{"formula": "Na2Mn3SiO6", "sg": "P31m", "xc": "r2SCAN+U", "V/N [A^3/atom]": 13.0}
{"formula": "Mn4Ir3Al", "sg": "P4/mmm", "xc": "r2SCAN", "V/N [A^3/atom]": 13.8}
{"formula": "YInW2N6", "sg": "I-4m2", "xc": "r2SCAN", "V/N [A^3/atom]": 14.2}
{"formula": "NaCl-type cadmium(II) sulfide", "xc": "r2SCAN+rVV10", "V/N [A^3/atom]": 20.0, "measured": "CdS (F-43m): volume 24.81 Å³/atom (diffraction)"}